With PBEsol, we obtain for KSeO2H in P21/m a ΔH$_{f}$ of -0.93 eV per atom.
With r2SCAN, we obtain for Ga$_{3}$NPSb in P3m1 (P = 6 GPa) an a-axis lattice constant of 3.691 Å, a lattice parameter c of 9.405 Å, a mass per unit volume of 5.624 g/cm³, an average nearest-neighbor distance ⟨d$_{NN}$⟩ of 2.177 Å, a d$_{min}$(Ga–first shell) of 1.931 Å and a longest Ga–neighbour distance in the first coordination sphere of 2.494 Å.
Calculations on BeZnAt4 in C2 with HSE06+D3 yield an atomic volume of 41.5 A^3/atom.
Experiment gives CuSbS2 (Pnma) a smallest direct gap of 1.6 eV (300 K, optical absorption). Calculations on chalcostibite copper antimony disulfide in Pnma with LDA yield a calculated smallest direct gap of 0.646 eV.
Calculations on CdZn$_{3}$O$_{4}$ in P-4m2 with HSE06 yield an atomic volume of 12.9 A^3/atom.
With HSE06, we obtain for FeRu$_{3}$Ga$_{12}$ in Amm2 (+3.6% (001) biaxial strain) a longest Ru–neighbour distance in the first coordination sphere of 2.968 Å and a strain perpendicular to the (001) plane of -1.859 %.
Calculations on AgGeP in R3m with PBEsol yield an elastic stiffness c13 of 27.60 GPa, an elastic stiffness c33 of 261.2 GPa, an elastic stiffness c44 of 7.91 GPa and a ν (Hill average) of 0.319.
Calculations on W$_{4}$C$_{2}$SiGe in P-6m2 with TM yield a density of electronic states g(E) within roughly 0.2 eV on either side of the Fermi level of 0.489 states/eV per atom.
With HSE06, we obtain for Y$_{2}$FeZnC in P4/mmm (+3.6% [110] uniaxial strain, lateral dimensions fixed) a lowest zone-center optical phonon frequency (negative if imaginary) of 55.59 cm^-1.
With SCAN+rVV10, we obtain for indium tantalate in Cmmm (+1.5% (001) biaxial strain) a calculated smallest direct gap of 2.844 eV.
Calculations on W2Cu3Zn in P4/mmm with r2SCAN yield a calculated band gap E$_{g}$ of 0.00 eV.
Calculations on ZrMoS4 in Pm with r²SCAN+D3(BJ) yield a density of electronic states g(E) within roughly 0.2 eV on either side of the Fermi level of 0.571 states/eV per atom.
With PBEsol, we obtain for Zr$_{2}$GeC in R3m a lowest zone-center optical phonon frequency (negative if imaginary) of 103.1 cm^-1.
Calculations on KYS$_{2}$ in P-3m1 with PBEsol (remark: doubtful: it relaxed to a cell whose proportions differ from the given one's by over 8%) yield a mean electronic dielectric constant ε$_{∞}$ of 4.923, a static refractive index n(0) averaged over directions of 2.219 and a birefringence (n$_{e}$ − n$_{o}$) of -0.284.
Experimentally, unstrained Mn3ZnC (perovskite, Pm-3m) has a saturation moment per atom of 0.948 μB (ferromagnetic, per Mn atom). With PBEsol, we obtain for Mn$_{3}$ZnC in Pm-3m (+1.2% (110) biaxial strain) a total magnetic moment per atom of 1.20 μB/atom.
With LDA, we obtain for SbGa$_{2}$NAs$_{2}$ in Imm2 (remark: doubtful: it includes the strain energy of another functional's geometry) a ΔH$_{f}$ of 0.06 eV per atom.
With PET-MAD-S 1.6 (machine-learned potential), we obtain for sodium oxide in P4$_{2}$/mnm (remark: without LO-TO splitting) a maximum zone-center phonon frequency (no LO-TO splitting) of 360 cm^-1.
Calculations on ZrZn$_{2}$Ge in P4/mmm with r²SCAN+SOC yield a density of electronic states g(E) within roughly 0.2 eV on either side of the Fermi level of 0.287 states/eV per atom and an average Fermi velocity of 7.881 10⁵ m/s.
With MACE-MPA-0 (machine-learned potential), we obtain for B2 PdIn (+1.5% strain applied along the [111] axis) (remark: without LO-TO splitting) a maximum zone-center phonon frequency (no LO-TO splitting) of 134 cm^-1.
With HSE06, we obtain for Mg3ZnTe4 in Cm a highest Gamma-point phonon wavenumber of the calculated cell of 283.7 cm^-1.
Calculations on SrMgAl$_{2}$ in R3m with PBEsol yield a density of electronic states g(E) within roughly 0.2 eV on either side of the Fermi level of 0.669 states/eV per atom, an average Fermi velocity of 4.719 10⁵ m/s, a shear modulus (VRH average) of 20.64 GPa, a VRH Young's modulus of 51.73 GPa, an elastic stiffness c11 of 78.95 GPa and an elastic stiffness c12 of 31.17 GPa.
With PBEsol, we obtain for FeCuN in P4/nmm (P = 12 GPa) a lowest zone-center optical phonon frequency (negative if imaginary) of 74.30 cm^-1.
With r²SCAN+rVV10, we obtain for D019 MoRh$_{3}$ a density of electronic states g(E) within roughly 0.2 eV on either side of the Fermi level of 0.794 states/eV per atom.
Calculations on In2Ga3Al2P7 in R3m (on the lattice of In2Ga3Al2As7) with HSE06 yield a calculated band gap E$_{g}$ of 1.31 eV.
With MACE-MPA-0 (machine-learned potential), we obtain for Ti$_{4}$Ir in I4/m a ΔH$_{f}$ of -0.46 eV per atom.
With WC, we obtain for Ru$_{3}$Al$_{5}$ in Cmm2 a density of electronic states g(E) within roughly 0.2 eV on either side of the Fermi level of 0.307 states/eV per atom.
With vdW-DF-C09, we obtain for ScLa$_{2}$Al$_{2}$ in Cmmm a density of electronic states g(E) within roughly 0.2 eV on either side of the Fermi level of 1.201 states/eV per atom.
With LDA, we obtain for MoAu$_{3}$Zn$_{2}$ in P4/mmm (lattice parameters set to MoRh$_{3}$Zn$_{2}$ values) a density of electronic states g(E) within roughly 0.2 eV on either side of the Fermi level of 0.411 states/eV per atom.
Calculations on YMnCo$_{4}$ in F-43m with PBEsol+DMFT yield a long-time d-shell moment in the paramagnet (maximum over sites) of 3.790 Bohr magnetons and a largest instantaneous d-shell moment m$_{inst}$ of 3.900 Bohr magnetons.
Calculations on In3GaSe2S2 in R3m (+2% biaxial strain in the (0001) plane) with PET-OMat-S+D3(BJ) (machine-learned potential) yield an atomic volume of 27.2 A^3/atom.
With HSE06, we obtain for Pt3CuAl2 in P3m1 an incompressibility of 168 GPa.
When SrCuO2 (Cmcm) is measured, the highest zone-centre phonon is 580 cm⁻¹ (single crystal, polarized far-infrared reflectivity fit). With PBEsol, we obtain for SrCuO$_{2}$ in Cmcm (remark: without LO-TO splitting) a maximum zone-center phonon frequency (no LO-TO splitting) of 577 cm^-1.